With PBEsol+DMFT, we obtain for Pd4CoY5 (space group P4/mmm) (at the lattice parameters of Y5CoAg4) a calculated band gap of 0.0 eV.
Calculations on SnMgCs2P2 (space group P-4m2) with HLE17 yield a density of states within about 0.2 eV of the Fermi level of 0.365 states/eV per atom.
With HSE, we obtain for InNiAu2 (space group I4/mmm) (remark: without LO-TO splitting) a top optical phonon of 170 cm-1.
Calculations on BaKBiTe3 (space group P21/m) (on the lattice of BaAgBiTe3) with r²SCAN yield a hole mass (harmonic mean over directions) of 0.180 m_e.
Calculations on Li4NI (space group P4/nmm) with rev-vdW-DF2 yield an energy of formation of -0.5 eV/atom.
Calculations on Al3NiRu2 (space group P4/mmm) (+1.6% strain applied along the [001] axis) with MS-B86bl yield a volume of 13 Å³/atom.
Calculations on Cu6LaAs2 (space group P4/mmm) with GGA-PBEsol yield an energy of formation of -0.3 eV/atom.
With PET-OMat-S (machine-learned potential), we obtain for GaVO4 (space group Pnc2) (remark: without LO-TO splitting) a top optical phonon of 814 cm-1.
With GGA-PBEsol, we obtain for Co2UGe2 (space group I4/mmm) (under biaxial strain of +0.8% in the (001) plane) a strain normal to the (001) plane of -0.994 %.
Calculations on TiHf7C2N2 (space group Pmm2) with BEEF-vdW yield a volume of 16 Å³/atom.
Calculations on Mn2AlGa (space group P4/mmm) with GGA-PBEsol yield an elastic constant C12 of 119.0 GPa, an elastic constant C13 of 118.0 GPa, an elastic constant C33 of 172.1 GPa, an elastic constant C44 of 120.6 GPa, a largest spin moment on one atom of 2.381 μB and a Poisson's ratio (Hill average) of 0.264.
With r²SCAN, we obtain for YPO4 (space group I41/amd) (remark: without LO-TO splitting) a top optical phonon of 758 cm-1. As measured, it has a highest zone-centre phonon of 1058 cm⁻¹ (Raman).
Calculations on MnTe (space group P6_3/mmc) (under biaxial strain of +1% in the (0001) plane) with r²SCAN yield a largest spin moment on one atom of 4.148 μB. In experiments on unstrained MnTe (NiAs type, P63/mmc), the ordered moment is 5 μB (for Mn).
With LAK, we obtain for AlSc3In2N6 (space group Pm) a volume of 12 Å³/atom.
With HSEsol, we obtain for Ga2Zn6Ag3BO12 (space group I222) (under biaxial strain of +2.25% in the (010) plane) a calculated band gap of 1.6 eV.
Calculations on VTaSiC3 (space group P3m1) (+1% uniaxial strain along [1-100]) with CHGNet 0.3.0 (machine-learned potential) yield an energy relative to the unstrained cell of 0.395 meV/atom and a uniaxial stress, positive in tension of 1.149 GPa.
With r²SCAN+rVV10, we obtain for MnInI3 (space group C2/m) a lattice constant a of 13.64 Å, a lattice constant b of 10.70 Å, a lattice constant c of 5.400 Å, a density of 4.638 g/cm³, a mean distance to the nearest neighbour of 2.810 Å and a β of the conventional cell of 90.59 °.
Calculations on Sc2W2BC2 (space group P1) (-1.6% biaxial strain in the (001) plane) with HSE yield a density of states within about 0.4 eV of the Fermi level of 0.315 states/eV per atom, an energy relative to the unstrained cell of 9.236 meV/atom and a mean in-plane stress, positive in tension of -7.111 GPa.
With PET-OMat-S (machine-learned potential), we obtain for TiMn2S4 (space group Cm) a bulk modulus of 42 GPa.
With TASK, we obtain for Cs2H2SSe (space group P-1) (P-1 order with 100% unlike pairs) (remark: doubtful) a hole mass (harmonic mean over directions) of 1.544 m_e.
With RPA@PBEsol, we obtain for RuFe2Cr (space group P4mm) (remark: not the ground state; doubtful: it includes the strain energy of another functional's geometry) an energy of formation of 0.1 eV/atom.
Calculations on C10H14O4Pt (space group P-1) (at 6 GPa) with mBJ (remark: doubtful) yield a mean electron mass of 3.03 m_e.
Calculations on Mn2CrGaO6 (space group R3) with DFT-LDA yield a net moment of 0.5 μB/atom.
With GGA-PBEsol, we obtain for GeCO4 (space group I-4) (remark: without LO-TO splitting) a top optical phonon of 991 cm-1.
With r²SCAN, we obtain for Mg5Hg2S7 (space group I-4m2) (remark: without LO-TO splitting) a top optical phonon of 407 cm-1.
With evGW@r²SCAN, we obtain for CdI2 (space group R-3m) a calculated smallest direct gap of 4.081 eV. Experimentally, CdI2 (P63mc) has a smallest direct gap of 3.8 eV (at an unstated temperature, by optical reflectivity, on a single crystal).
Calculations on SrPdAs2O6 (space group R3m) with GGA-PBEsol yield a mean electron mass of 0.93 m_e.
With HSE06+D3, we obtain for HfS3 (space group P2_1/m) (-1.5% strain applied along the [100] axis) a calculated smallest direct gap of 2.015 eV, a hole mass (harmonic mean over directions) of 0.697 m_e, an energy relative to the unstrained cell of 1.863 meV/atom and a uniaxial stress, positive in tension of -1.817 GPa. In experiments on HfS3 (monoclinic ZrSe3-type, P21/m), the smallest direct gap is 2.3 eV (nanostructure, UV-vis-NIR absorption).
Calculations on C34H22S4 (space group C2/m) (at 1.5 GPa) with r²SCAN+D3(BJ) (remark: doubtful) yield a mean electron mass of 1.59 m_e.
Calculations on Al3GaAs4 (space group R3m) (under biaxial strain of -1% in the (0001) plane) with GFN1-xTB (tight binding) yield a volume of 22 Å³/atom.
Calculations on B2 USb with HSE yield a calculated band gap of 0.0 eV. In the lab, USb (NaCl type, Fm-3m) shows a band gap of 0 eV (metallic, no gap).
With vdW-DF-C09, we obtain for PtHfS3Te (space group P3m1) (at the lattice parameters of HfSnS3Te) a calculated smallest direct gap of 1.003 eV.